BaCoOS (Cmcm): theory against experiment

Band gap. Measurements give 1.3 eV (single crystal, 295 K, optical conductivity from reflectance). Calculations give 1.16 eV with PBEsol+U, 3.12 eV with HSE06, 0.00 eV with LDA, 0.00 eV with PBE, 0.00 eV with WC, 1.26 eV with r2SCAN+rVV10, 0.00 eV with RPBE, 2.55 eV with PBEsol+U+V (U and V by linear response), 1.30 eV with r²SCAN and 0.00 eV with PBEsol.

Néel temperature. Measurements give 222 K (from specific heat and magnetic susceptibility). Calculations give 183 K with r²SCAN.